Calculated properties

| Crystal | Symmetry | System | experiment | Theory | Remark | Result |
|---|---|---|---|---|---|---|
| ordered Sc₀.₅In₀.₅N | R3̄m, No. 166 | (112̄0) surface, 4.9 Å film | - | r²SCAN | - | work function φ 3.93 eV |
| Ta₂O₅ | Cmmm, No. 65 | (0 1 0) surface, 19.5 Å film | bulk Ta2O5 (Amm2): band gap 4.0 eV (powder, diffuse reflectance) | PBE | - | calculated smallest direct gap 1.872 eV |
| NbOSe | P6₃mc, No. 186 | - | - | PBE+D3(BJ) | - | a-axis length 3.190 Å; c-axis lattice parameter 11.24 Å; crystallographic density Dx 6.300 g cm⁻³; average nearest-neighbor distance 2.260 Å; average interlayer spacing 5.620 Å |
| mawbyite (H₂PbFe₂As₂O₁₀) | - | platinum dopant on an iron site (Pt_Fe), 16.7% Pt | - | PBE | not the ground state | net spin magnetic moment per cell 24 μ_B; highest spin moment of any atom 3.718 μ_B |
| LiBiO₃ | R3̄c, No. 167 | (112̄0) surface, 10.8 Å film | - | PBEsol | - | IP 7.34 eV |
| 4H-SiC | - | (101̄0) surface, 10.7 Å film, hydrogen-capped | bulk SiC (cubic, F-43m): smallest direct gap 6.0 eV (300 K) | PBE+D3 | - | calculated smallest direct gap 2.590 eV |
| BiSbSeTe₂ | R3m, No. 160 | freestanding sheet, 1 layer | - | PBE+D3(BJ) | doubtful | E_vac − E_CBM 4.33 eV |
| ordered In₀.₇₅Ga₀.₂₅As | R3m, No. 160 | aluminum dopant on a gallium site (Al_Ga), 1 in 4 | - | PET-OMat-S (machine-learned potential) | - | substitution energy -0.28 eV |
| GeSi₂C₂Sn | Imm2, No. 44 | (1 0 0) surface, 6.2 Å film | - | SevenNet-l3i5 (machine-learned potential) | - | surface energy 1.31 J/m^2 |
| HfNbCrN₃ | P3m1, No. 156 | neutral vacant nitrogen site (Vac_N) (next to 3 Cr), 24-atom cell, from the pure elements | - | r²SCAN | doubtful: it includes the strain energy of another functional's geometry | formation enthalpy -0.68 eV |
| InAlAsSb | R3m, No. 160 | - | - | PBE | - | a-axis length 4.395 Å; c-axis lattice parameter 21.42 Å |
| MgSnCTe | R3m, No. 160 | (112̄0) surface, 3.9 Å film | - | PBE | - | IP 4.88 eV |
| MgCd₂Zn₃O₆ | C2, No. 5 | - | - | PBE+D4 | doubtful: it includes the strain energy of another functional's geometry | enthalpy of formation -1.48 eV/atom |
| ordered Hg₀.₅Zn₀.₅Te | R3m, No. 160 | (112̄0) surface, 8.9 Å film | - | PW91 | doubtful: it includes the strain energy of another functional's geometry | surface energy 0.12 J/m^2 |
| Si₂CGe | P3m1, No. 156 | neutral vacant silicon site (Vac_Si) (4-fold site), 36-atom cell, from the pure elements | - | revTPSS | doubtful: it includes the strain energy of another functional's geometry | formation enthalpy -1.00 eV |
| ordered GeTe₀.₅S₀.₅ | - | freestanding sheet | - | MACE-MPA-0 (machine-learned potential) | - | mixing enthalpy ΔH_mix with respect to GeS and GeTe in the same 2D structure 17.06 meV per atom |
| W₂Ta₂SeSTe₆ | Pm, No. 6 | - | - | WC | - | enthalpy of formation -0.28 eV/atom |
| Ba₂CuScO₄ | P4/mmm, No. 123 | neutral vacant copper site (Vac_Cu), 32-atom cell | - | PBEsol | - | net spin magnetic moment per cell 0.998 μ_B; highest spin moment of any atom 0.189 μ_B |
| InGaAl2O6 | R3 | N substituting for O (site 1 of 2), 16.7% N | - | LDA | - | net spin magnetic moment per cell 1 μ_B; highest spin moment of any atom 0.525 μ_B |
| SrHfZn₂ | P4/mmm, No. 123 | (1 1 0) surface, 9.8 Å film | - | PBE | - | work function φ 2.81 eV |
| TiVO₄ | Cmmm, No. 65 | (0 1 0) surface, 13.0 Å film | - | AM05 | - | work function φ 5.13 eV |
| ZnMnTe₂ | P312, No. 149 | - | - | SevenNet-l3i5 (machine-learned potential) | not the ground state | C44 7.35 GPa; maximum zone-centre vibrational frequency of the computational cell 159.8 cm^-1 |
| Mg₂CdO₃ | Immm, No. 71 | (0 1 0) surface, 4.5 Å film | - | PBE0@PBE | - | calculated VBM–CBM gap 3.85 eV |
| MgO | Fm3̄m, No. 225 | (1 1 0) surface, 10.4 Å film | MgO (Fm-3m): mean surface energy 1.15 J/m² (surface enthalpy, heat of solution) | PBE | doubtful: it includes the strain energy of another functional's geometry | surface energy 2.16 J/m^2 |
| ZrScAg6 | P-6m2 | - | - | r²SCAN | - | enthalpy of formation -0.05 eV/atom |
| orthorhombic Ag₃Sn | - | (1 0 0) surface, 7.1 Å film | - | MACE-MPA-0 (machine-learned potential) | - | surface energy 0.57 J/m^2 |
| Ti₂CN | P4/mmm, No. 123 | (1 1 0) surface, 4.2 Å film | - | MACE-MPA-0 (machine-learned potential) | - | surface energy 2.09 J/m^2 |
| Hf₂TiCN₂ | P3m1, No. 156 | boron dopant on a carbon site (B_C), 1 in 4 | - | PBE | - | electronic density of states near the Fermi level (within about 0.4 eV) 0.276 states/eV per atom |
| monoclinic ZrO₂ | - | (0 1 0) surface, 10.4 Å film | ZrO2 (phase not stated): electron affinity 2.07 eV | PBE | - | E_vac − E_CBM 1.56 eV |
| tolbachite (CuCl₂) | - | freestanding sheet, 1 layer | - | PBE+D3(BJ) | - | IP 6.59 eV |
| ZnAl | R3̄m, No. 166 | - | - | PBE | - | calculated VBM–CBM gap 0.00 eV |
| GeBi4Te7 | P-3m1 | neutral Te interstitial, 36-atom cell | undoped GeBi4Te7 (P-3m1): band gap 0.21 eV (powder, temperature dependence of resistivity in the intrinsic region) | PBE0@PBE | - | calculated largest gap near EF 1.227 eV; calculated energy gap between occupied and unoccupied states 1.227 eV |